First-principles data

Calculations on BaAg$_{2}$GeS$_{4}$ (I222) with HSE yield a theoretical band gap E$_{g}$ of 1.72 eV. Measurements on BaAg2GeS4 (tetragonal, I-42m) find a band gap of 2.02 eV.
With HSE, we obtain for Ga$_{5}$P$_{4}$Sb (R3m) a theoretical band gap E$_{g}$ of 0.63 eV.
With r2SCANh, we obtain for GaS (R-3m) (at 4 GPa) a theoretical band gap E$_{g}$ of 2.09 eV. In the lab, GaS (3-layer polytype, R-3m) shows a band gap of 2.55 eV (film, room-temperature photoluminescence).
With GFN1-xTB (tight binding), we obtain for B5PAs3Sb (R3m) (+1% biaxial strain in the (10-10) plane) a theoretical band gap E$_{g}$ of 0.75 eV.